DFT results

cubic Au2S (Pn-3m, #224) was studied in SevenNet-0+D3(BJ) (machine-learned potential), where its wavenumber of the lowest-lying optical phonon at the Brillouin zone centre (negative if imaginary) equals 22.73 cm⁻¹.
Within DFT (PBEsol), Cs2Pb2Br3I3 (Pmmm) is found to have a mean atomic volume of 45 Å3/atom.
monoclinic SrSn3O4 (Cm, #8) was studied in DFT (PBE), where its effective mass of electrons equals 0.67 m₀.
CoFe (P-6m2) (+6.75% shear strain between [0001] and [11-20]) was studied in DFT (PBEsol) (remark: not the ground state), where its electronic DOS in a window of about ±0.2 eV centered on the Fermi energy equals 1.540 states/eV per atom, its spin polarization around the Fermi energy equals -66.34 % and its largest atomic spin magnetic moment equals 2.461 μB. In experiments on unstrained Fe0.5Co0.5 (alloy), the ordered moment is 2.9 μB (for Fe, neutron diffraction).
Within SCAN, KFe2Sb2 (I4/mmm) is found to have a spin polarization around the Fermi energy of -12.16 % and a largest atomic spin magnetic moment of 2.313 μB.
Y3Sc4AlN8 (Pmmm) was studied in PET-OMat-S (machine-learned potential) (remark: without LO-TO splitting), where its highest phonon wavenumber at q = 0 (without LO–TO splitting) equals 668 cm⁻¹.
Within DFT (PBEsol), Ga2Si2O7 (Fd-3m) (at 6 GPa) is found to have an a-axis lattice constant of 9.074 Å, a ρ_calc of 5.470 g cm⁻³, a mean distance to the closest neighbouring atom of 1.809 Å and an average distance from the Ga site to its 2 nearest neighbors of 1.965 Å.
orthorhombic Mg3Cd2Zn3S8 (Cmm2, #35) was studied in PBE0@PBE, where its calculated minimum direct band gap equals 3.978 eV.
cubic CaSO4 (F-43m, #216) (pressurized to 1 GPa) was studied in DFT (PBEsol) (remark: doubtful), where its hole conductivity effective mass (directional harmonic mean) equals 3.688 m₀.
Ge2CO6 (C2) was studied in DFT (PBE), where its ΔH_f equals -1.3 eV/atom.
Within SevenNet-l3i5 (machine-learned potential), monoclinic CoPtNi2Si4 (Pm, #6) (-2% biaxial strain parallel to (001)) is found to have an energy difference ΔE with respect to the unstrained lattice of 6.468 meV/atom and an average in-plane stress (tensile positive) of -4.144 GPa.
Within PBE+D3(BJ), monoclinic TiSn2PtS8 (P2/m, #10) (-1.5% uniaxial deformation along [100]) is found to have a mean atomic volume of 20 Å3/atom.
Within DFT-LDA, SrCd2Sb2 (P-3m1) is found to have an electronic DOS in a window of about ±0.2 eV centered on the Fermi energy of 0.040 states/eV per atom.
Within PBEsol+U, rhombohedral CrF3 (R-3c, #167) (AFM, alternating (10-10) planes) (remark: doubtful: it includes the strain energy of another functional's geometry) is found to have an energy relative to the FM-initialized state of -1.45 meV per Cr atom.
tetragonal Sc2S2Se (I-4m2, #119) was studied in DFT (PBE), where its calculated minimum direct band gap equals 0.676 eV.
monoclinic LaLuF6 (P2/m, #10) was studied in SCAN, where its calculated minimum direct band gap equals 7.547 eV.
tetragonal Cu2HfVO4 (P4/mmm, #123) was studied in PET-OMat-S (machine-learned potential) (remark: without LO-TO splitting), where its highest phonon wavenumber at q = 0 (without LO–TO splitting) equals 409 cm⁻¹.
Within DFT (PBEsol), YSc2N3 (I4/mmm) is found to have an a-axis lattice constant of 3.271 Å, a lattice constant c of 13.78 Å, a ρ_calc of 4.973 g cm⁻³, a mean distance to the closest neighbouring atom of 2.210 Å, a shortest N nearest-neighbour distance of 2.159 Å and a longest center-to-vertex distance in the N coordination polyhedron of 2.376 Å.
smithsonite (ZnCO3) (R-3c) (+1.5% biaxial strain in the (0001) plane, other dimensions held) was studied in HSE06@PBE, where its calculated band-gap energy equals 5.7 eV.
monoclinic ScCu2InO4 (C2/m, #12) (-1.5% biaxial strain parallel to (010)) was studied in DFT-LDA, where its effective mass of electrons equals 0.50 m₀.
GaInO3 (R3c) (+1.5% biaxial strain in the (0001) plane) was studied in CHGNet 0.3.0+D3(BJ) (machine-learned potential), where its mean atomic volume equals 11 Å3/atom. Experimentally, unstrained GaInO3 (P63/mmc) has a volume of 11.42 Å³/atom (diffraction).
orthorhombic Cs2TaNbO6 (Pmm2, #25) (-3.6% biaxial strain parallel to (001)) was studied in PET-MAD-S 1.6+D3(BJ) (machine-learned potential), where its energy difference ΔE with respect to the unstrained lattice equals 30.25 meV/atom and its average in-plane stress (tensile positive) equals -7.747 GPa.
Within DFT (PBE), tetragonal Sr2HfSnO6 (I4/m, #87) is found to have a ρ_calc of 6.831 g cm⁻³, a mean distance to the closest neighbouring atom of 2.188 Å, an a-axis lattice constant of 5.769 Å, a lattice constant c of 8.304 Å and an average distance from the Hf site to its 6 nearest neighbors of 2.077 Å.
Within r2SCAN meta-GGA, beta-CoAl (lattice parameters set to CoFe values) is found to have a C44 of 155.8 GPa, a largest atomic spin magnetic moment of 0.215 μB, a VRH Poisson's ratio of 0.248, a polycrystalline P-wave velocity of 7.246 km/s, a polycrystalline shear wave velocity of 4.192 km/s and an elastic-constant Debye temperature T_D of 614.7 K. In the lab, unstrained CoAl (Pm-3m) shows a Debye temperature of 630 K (calorimetric, adiabatic low-temperature calorimetry).